formula; symmetry; case; theory; result; experiment
TiNb2TaC4; P2/m; +3.6% uniaxial strain along [010]; r2SCAN; "length of lattice vector a 5.397 Å; unit-cell edge length b 3.252 Å; unit-cell edge length c 5.406 Å; ρ_calc 8.600 g cm⁻³; avg. NN distance r_NN 2.200 Å; shortest bond length from Ti to its first coordination sphere 2.186 Å"; -
Ga4Al3P7; R3m; (0001) biaxial strain, ε = +2%; PBE; "length of lattice vector a 3.971 Å; unit-cell edge length c 66.14 Å; ρ_calc 3.181 g cm⁻³; avg. NN distance r_NN 2.387 Å; shortest bond length from Ga to its first coordination sphere 2.385 Å; largest Ga–ligand distance in the first coordination shell 2.420 Å"; -
LiCu2F5; Cmcm; under uniaxial strain of +2.4% in the [001] direction; PBEsol; "length of lattice vector a 3.805 Å; unit-cell edge length b 10.24 Å; unit-cell edge length c 9.956 Å; ρ_calc 3.920 g cm⁻³; avg. NN distance r_NN 1.919 Å; shortest bond length from F to its first coordination sphere 1.891 Å"; -
Eu2Pd5Ge4; Cmce; -; PBE+U; "length of lattice vector a 10.43 Å; unit-cell edge length b 14.47 Å; unit-cell edge length c 5.914 Å"; -
PdNi3Ge2Si2; Pm; under uniaxial strain of -2% in the [100] direction; PBE; "length of lattice vector a 5.290 Å; unit-cell edge length b 3.480 Å; unit-cell edge length c 5.929 Å; ρ_calc 7.362 g cm⁻³; avg. NN distance r_NN 2.345 Å; shortest bond length from Ni to its first coordination sphere 2.308 Å"; -
CuPt-type In0.5Al0.5P; -; (0001) biaxial strain, ε = -3.6%; PBEsol; "length of lattice vector a 3.865 Å; unit-cell edge length c 20.10 Å; ρ_calc 3.903 g cm⁻³; avg. NN distance r_NN 2.380 Å; shortest bond length from Al to its first coordination sphere 2.346 Å; largest Al–ligand distance in the first coordination shell 2.365 Å"; -
kochkarite (PbBi4Te7); P-3m1; 4 GPa; rev-vdW-DF2; "length of lattice vector a 4.339 Å; unit-cell edge length c 23.37 Å; ρ_calc 8.437 g cm⁻³; avg. NN distance r_NN 3.084 Å; mean Pb-site bond distance (CN = 6) 3.155 Å"; "PbBi4Te7 (kochkarite, P-3m1) at ambient pressure: density = 7.89 g/cm³ (calculated from X-ray cell); PbBi4Te7 (P-3m1) at ambient pressure: a = 4.42 Å (powder X-ray diffraction)"
Ba2YTaF12; C222; -2% uniaxial strain along [010]; PBEsol; "length of lattice vector a 7.720 Å; unit-cell edge length b 11.16 Å; unit-cell edge length c 5.678 Å; ρ_calc 5.245 g cm⁻³; avg. NN distance r_NN 2.133 Å; shortest bond length from Ba to its first coordination sphere 2.608 Å"; -
Zr6TiN7; R-3m; (0001) biaxial strain, ε = +0.5%; LDA; "length of lattice vector a 3.190 Å; unit-cell edge length c 54.05 Å; ρ_calc 7.252 g cm⁻³; avg. NN distance r_NN 2.239 Å; shortest bond length from N to its first coordination sphere 2.170 Å; largest N–ligand distance in the first coordination shell 2.267 Å"; -
Eu4OI6; P63mc; -; PBE+U; "length of lattice vector a 10.57 Å; unit-cell edge length c 8.146 Å"; a = 10.404, c = 7.996 Å (293 K, diffraction)
Ti2HfO5; Cm; -; PBEsol; "length of lattice vector a 9.808 Å; unit-cell edge length b 3.953 Å; unit-cell edge length c 9.554 Å; ρ_calc 6.356 g cm⁻³; avg. NN distance r_NN 1.969 Å; lattice angle β of the conventional cell 92.14 °"; -
La2IrIn8; P4/mmm; +3.6% biaxial strain in the (001) plane; r2SCAN; "length of lattice vector a 4.902 Å; unit-cell edge length c 12.09 Å; ρ_calc 7.936 g cm⁻³; avg. NN distance r_NN 3.118 Å; shortest bond length from La to its first coordination sphere 3.319 Å; largest La–ligand distance in the first coordination shell 3.675 Å"; unstrained La2IrIn8 (P4/mmm): a = 4.706, c = 12.312 Å (293 K, diffraction)